Calculated properties

Formula	Space group	Case	Functional	Result	measured
tetragonal Li₂SrSnSe₄ (lithium strontium tin selenide)	I4̄2m, No. 121	-	DD-PBE0	calculated band gap 2.9 eV	-
trigonal C1 Mo1 N1 Ti1	P31m, No. 157	-	PET-OMAD-S (machine-learned potential)	shear modulus (Hill average) 128.2 GPa; Young's modulus (Hill average) 330.9 GPa; elastic constant C11 403.4 GPa; elastic constant C12 221.1 GPa; elastic constant C13 137.9 GPa; elastic constant C33 572.8 GPa	-
monoclinic H2 Rb2 S1	C2/c, No. 15	using the K₂H₂S cell parameters	DFT (r2SCAN)	mean distance to the nearest neighbour 2.136 Å; mean distance from the Rb site to its 18 nearest neighbours 3.393 Å	-
tetragonal AgHg₂InS₄ (silver mercury indium sulfide)	I4̄2m, No. 121	-	DFT (r2SCAN)	lattice constant a 5.910 Å; lattice constant c 11.60 Å; density 6.166 g/cm³; mean distance to the nearest neighbour 2.513 Å; shortest distance from In to its first shell of neighbours 2.483 Å; longest distance from In to its first shell of neighbours 2.483 Å	-
TaRhGe	F-43m	-	PET-OMat-S (machine-learned potential)	bulk modulus 200 GPa	-
Heusler TaCo₂Al	-	(001) biaxial strain, ε = -1.5%	r²SCAN+rVV10	density of states within about 0.2 eV of the Fermi level 0.205 states/eV per atom; mean Fermi velocity 4.826 10⁵ m/s; spin polarisation near the Fermi level 100 %; largest spin moment on one atom 1.149 μB; energy relative to the unstrained cell 6.372 meV/atom; mean in-plane stress, positive in tension -5.322 GPa	unstrained TaCo2Al (Fm-3m): ordered moment = 0.75 μB (for Co)
monoclinic Al2 As1 Bi3 Ga1 In1	Pm, No. 6	P = 2 GPa	DFT (r2SCAN)	lattice constant a 7.602 Å; lattice constant b 4.370 Å; lattice constant c 7.630 Å; density 6.530 g/cm³; mean distance to the nearest neighbour 2.607 Å; shortest distance from As to its first shell of neighbours 2.498 Å	-
rhombohedral intermetallic SrCaPt₃Zn	R3m, No. 160	ε_[11̄00] = +0.75%, uniaxial	DFT (LDA)	density of states within about 0.2 eV of the Fermi level 0.270 states/eV per atom; energy relative to the unstrained cell 0.596 meV/atom; uniaxial stress, positive in tension 1.394 GPa	-